Simulation summary

Mg2GeSiO6 [R3], (0001) biaxial strain, ε_∥ = +2%, ε_⊥ = 0 by HSE06@PBE -> calculated band gap 6.0 eV
Cd2HgTe3 [Imm2] by WC -> volume 34 Å³ per atom
AlB3N4 [P-4m2] by r²SCAN -> calculated smallest direct gap 4.033 eV
BaSrTi2O6 (BST50) [Amm2], uniaxial strain ε = -1% along [100] by PBE -> calculated smallest direct gap 2.392 eV; vs experimental value: BaSrTi2O6 (alloy, Pm-3m): smallest direct gap = 3.96 eV (film, optical transmittance)
CoAl (cobalt aluminide) [Pmm2] by PBE -> calculated band gap 0.0 eV; vs experimental value: CoAl (Pm-3m): band gap = 0 eV (metallic, no gap)
CaHfPd4P4 [C2/m] by PBE -> shortest distance from Pd to its first shell of neighbours 2.329 Å, longest distance from Pd to its first shell of neighbours 3.052 Å
CSi5 [I-4m2], +1.5% shear strain between [100] and [001] by PBEsol -> mean distance to the nearest neighbour 2.156 Å, shortest distance from Si to its first shell of neighbours 2.029 Å, longest distance from Si to its first shell of neighbours 2.304 Å
HfTi3O8 [Immm], uniaxial strain ε = +2% along [010] by PBE -> volume 11 Å³ per atom